Simulation summary

GGA-PBE run on As4I4Ir3Rh, 2D sheet (remark: doubtful) finished: work function = 4.61 eV
DFT-LDA run on WMoN [R3m], (11-20) surface, 7.2 Å film finished: work function = 4.56 eV
GGA-PBEsol run on MnO, (001)-cut slab, with a thickness of about 11 Å (remark: not the ground state) finished: work function = 3.08 eV
GGA-PBE run on InN4SbSr2 [C2/m, monoclinic], (1 0 0) surface, thickness t = 17.4 Å (remark: doubtful) finished: work function = 1.72 eV
AM05 run on dhcp Co [P63/mmc, hexagonal], (0001) surface, thickness t = 9.9 Å finished: work function = 4.72 eV [measured: Co (hcp, P63/mmc): work function 5.1 eV ((0001) face, 300 K, photoemission)]
GGA-PBE run on WP [P-6m2], (11-20) surface, 6.4 Å film finished: work function = 4.39 eV
MS2 run on HfSeTe, sheet finished: work function = 4.86 eV
GGA-PBE run on GaAl2 [I4/mmm], (001) surface, 17.6 Å film finished: work function = 4.21 eV
WC run on ordered W0.5Mo0.5Si2 [Cmme, orthorhombic], (1 1 0) surface, thickness t = 7.8 Å finished: work function = 4.74 eV
PW91 run on fcc In, (0 0 1) surface, thickness t = 7.2 Å finished: work function = 4.15 eV [measured: In (tetragonal, In type, I4/mmm): work function 4.08 eV]
GGA-PBE run on N3TiZr2 [P-3m1, trigonal], (10-10) surface, thickness t = 11.0 Å finished: work function = 3.59 eV
r2SCAN meta-GGA run on HfSe4Ta, Cl_Se (next to 1 Hf and 2 Ta) in a sheet, doped with 6.25% chlorine, biaxially strained in-plane by -3% finished: work function = 4.74 eV
WC run on AuPtSn8 [C222, orthorhombic], (1 0 0) surface, thickness t = 9.7 Å (remark: doubtful: the cells may differ in a second way, such as a distortion that only some of them made, so their differences needn't come from the stated change) finished: work function = 4.25 eV
DFT-LDA run on C54 TiGe2 [Fddd], (001) surface, 13.2 Å film finished: work function = 4.20 eV
WC run on BiSbSe8Ta2, 2D sheet finished: work function = 5.53 eV
GGA-PBEsol run on CoNiCu [I4mm], (110) surface, 3.5 Å film finished: work function = 4.72 eV
GGA-PBEsol run on C11b NbSi2, (0 0 1) surface, thickness t = 8.2 Å finished: work function = 4.33 eV [measured: NbSi2 (P6222): work function 4.18 eV (298 K)]
r2SCAN+D3(BJ)-ATM run on Al6LuTh [P-6m2, hexagonal], (11-20) surface, thickness t = 15.7 Å finished: work function = 3.79 eV
GGA-PBE run on CoCuSi2 [Pmn21], (100) surface, 5.1 Å film finished: work function = 4.46 eV
GGA-PBEsol run on AuIn2 [Fm-3m, cubic], (1 1 0) surface, thickness t = 6.9 Å finished: work function = 4.22 eV
GGA-PBEsol run on CoCuSn2 [P-3m1, trigonal], (10-10) surface, thickness t = 10.3 Å finished: work function = 4.32 eV
GGA-PBEsol run on O4TiV [Pc, monoclinic], (0 1 0) surface, thickness t = 4.6 Å finished: work function = 5.17 eV
r2SCAN+rVV10 run on NNi3Ru [C2/m, monoclinic], (0 1 0) surface, thickness t = 8.9 Å finished: work function = 5.00 eV
GGA-PBE run on C, 2D sheet (remark: doubtful) finished: work function = 4.23 eV